Computed values

compound, symmetry, system, theory, remark, result, measured
Au3Se4V, P-43m, -0.75% biaxial strain in the (110) plane, HSE06 hybrid DFT, -, mean atomic volume 28 Å3/atom, -
CaGaInTe4, I-4, -, M05-2X, -, calculated band gap 3.5 eV, -
AlGa5P4Sb2, Pmm2, +1.5% biaxial strain in the (001) plane, DFT (PBEsol), -, strain energy 3.569 meV/atom; ⟨σ_∥⟩ (tension positive) 1.648 GPa, -
GeSc4Sn3Ta4, I4mm, -, r²SCAN+SOC, -, formation energy -0.5 eV/atom, -
AgAlCd2Se4, I-4, at 2 GPa, DFT (PBEsol), without LO-TO splitting, ω_max(Γ) 361 cm⁻¹, -
ordered Ga0.25In0.75As, P-3m1, +1.5% shear strain between [1-100] and [0001], r2SCAN meta-GGA, without LO-TO splitting, ω_max(Γ) 151 cm⁻¹, -
epsilon1-Cu3Ge, -, -1.5% uniaxial strain along [001], WC, -, "near-Fermi-level density of states (DOS, window half-width ≈ 0.2 eV) 0.267 states/eV per atom", -
Li2Ca2BrCl5, P1, -, HSEsol, -, calculated band gap 6.6 eV, -
SeSi2TeZr2, P4mm, -1% biaxial strain in the (110) plane, DFT (PBEsol), -, mean atomic volume 19 Å3/atom, -
trigonal GeSb4Te7, -, +1.5% uniaxial strain along [11-20], B1WC, doubtful, calculated smallest direct gap 0.713 eV, -
Ni3S, Cmcm, +1.5% biaxial strain in the (001) plane, PET-OMat-S (machine-learned potential), -, softest optical mode frequency at q = 0 (negative if unstable) 90.97 cm⁻¹, -
AlMn, Cmcm, -, r2SCAN meta-GGA, -, calculated band gap 0.0 eV, -
CaAlNbIr2, I-4m2, -, DFT (PBEsol), -, c33 239.7 GPa; c44 33.73 GPa; Drude plasma energy ħω_p averaged over directions 3.462 eV; free-carrier plasma energy in the ab plane 3.363 eV; Drude plasma frequency for light polarized along c 3.652 eV; ⟨ρλ⟩ (orientational average) 14.66 10⁻¹⁶ Ω m², -
Bi4Cd2SiSn, I-4, -, HSE06 hybrid DFT, -, mean atomic volume 36 Å3/atom, -
Pt5S3Se5Te2, P3m1, -1% biaxial strain in the (0001) plane, rVV10, without LO-TO splitting, ω_max(Γ) 287 cm⁻¹, -
AlPt2W, P4/mmm, on the lattice of WRh2Al, DFT-LDA, -, "near-Fermi-level density of states (DOS, window half-width ≈ 0.2 eV) 0.676 states/eV per atom; mean carrier speed at the Fermi energy 4.107 10⁵ m/s", -
Be2Cd3S3Se2, R3m, -, r2SCAN meta-GGA, -, m_e* 0.20 m_0, -
AgBaS2ScSe, Cmcm, at 2 GPa, DFT (PBEsol), -, calculated smallest direct gap 1.107 eV, -
AlMgSn2Y, P3m1, -, HSE03, -, c33 95.22 GPa; c44 33.70 GPa; Hill-averaged Poisson ratio 0.264; longitudinal sound velocity v_l (polycrystalline) 4.529 km s⁻¹; shear sound speed (polycrystalline) 2.563 km s⁻¹; elastic-constant Debye temperature T_D 285.8 K, -
Cu2PbO2, C2/c, -, PET-MAD-S 1.6 (machine-learned potential), -, mean atomic volume 15 Å3/atom, volume 15.08 Å³/atom (diffraction)
ordered HgSe0.75Te0.25, R3m, -1.2% biaxial strain in the (11-20) plane, HSE06 hybrid DFT, -, mean atomic volume 31 Å3/atom, -
Cl3InK, R3, -0.5% biaxial strain in the (0001) plane, GLLB-SC, -, calculated smallest direct gap 3.758 eV, -
Cl4GaSeTa, C2, -, optB88-vdW, -, calculated smallest direct gap 1.950 eV, -
Li2InAlSe4, I-4, -, rSCAN, -, hole effective mass m_h* harmonically averaged over directions 0.656 m_0, -
CuPt-ordered Ga0.5Al0.5As, R3m, -0.75% biaxial strain in the (0001) plane, evGW0@r²SCAN, -, calculated band gap 2.0 eV, -
ordered Sn0.1Si0.9, Imm2, -, MS-B86bl, doubtful, m_e* 0.28 m_0, -
AsBInN, R3m, -, r2SCAN meta-GGA, -, ρ_calc 5.971 g/cc; average nearest-neighbor distance 1.949 Å; unit-cell edge length a 3.106 Å; c lattice constant 42.86 Å; mean first-shell distance ⟨R⟩ for the B site 1.812 Å, -
cubic Li3Sb, -, +2% biaxial strain in the (001) plane, evGW0@PBEsol, -, calculated smallest direct gap 3.068 eV, "Li3Sb (Fm-3m): smallest direct gap 3.1 eV (film, optical)"
LiIO3, P63, at 10 GPa, DFT (PBEsol), -, softest optical mode frequency at q = 0 (negative if unstable) 175.3 cm⁻¹; mean phonon thermal conductivity κ_ph at a temperature of 300 K 6.226 W/m·K; lattice thermal conductivity κ_⊥ (normal to c) at 300 K 5.792 W/m·K; c-axis phonon thermal conductivity κ_ph at T = 300 K 7.093 W/m·K; orientation-averaged phonon thermal conductivity at 300 K for isotopically pure material 6.238 W/m·K, "LiIO3 (P63) at ambient pressure: thermal conductivity 1.27 W/(m K) (in the basal plane, 298 K), thermal conductivity 0.65 W/(m K) (along c, 300 K); LiIO3 (α, P63) at ambient pressure: thermal conductivity 1.27 W/(m K) (single crystal, in the basal plane)"
BeCdHgTe3, P3m1, -, rMGGAC, -, m_e* 0.16 m_0, -
Cd2HgS4Sn, Pmm2, -, HSE06 hybrid DFT, without LO-TO splitting, ω_max(Γ) 279 cm⁻¹, -
In5RhSc, P4/mmm, -, r2SCAN meta-GGA, -, ρ_calc 7.866 g/cc; average nearest-neighbor distance 2.847 Å; unit-cell edge length a 4.570 Å; c lattice constant 7.297 Å; average nearest-neighbor distance at the 8-coordinate Rh site 2.730 Å, -